Compound, Symmetry, Case, Method, Calculated E_gap [eV], lab value
TlBiTe2, R-3m, on the r2SCAN+rVV10 structure, G₀W₀@r2SCAN, 0.78, -
KNb3O8, Cmcm, -, HSEsol, 4.20, band gap 3.7 eV (powder)
Tl2BiP2S7, C2/c, -, LAK, 2.64, -
spinel tricobalt tetrasulfide, -, -, HSE06, 1.73, -
wolframite-type zinc tungstate, -, -, r2SCAN0, 5.60, -
Tl2SnS3, C2/m, -, HSE06, 1.70, band gap 1.44 eV (indirect)
thorium oxyselenide, P4/nmm, structure relaxed at the r²SCAN level, HISS, 2.01, "band gap 1.65 eV (single crystal, single-crystal optical absorption)"
NiPS3, C2/m, on the r2SCAN+rVV10 structure, HSE06, 2.97, "band gap 1.8 eV (monoclinic layered, single crystal, spectroscopic ellipsometry)"
yttrium aluminum garnet (Y3Al5O12), -, structure relaxed at the r²SCAN level, "G₀W₀@r2SCAN, plus r2SCAN's shift by spin-orbit coupling", 7.41, band gap 6.6 eV (garnet)
galena (lead sulphide), -, -, HSE06, 0.89, band gap 0.41 eV (bulk)
Ca-Mg-Bi compound CaMg2Bi2, P-3m1, -, PBE, 0.43, -
CaV2O6, C2/m, on the r2SCAN structure, DD-r2SCANH, 5.70, -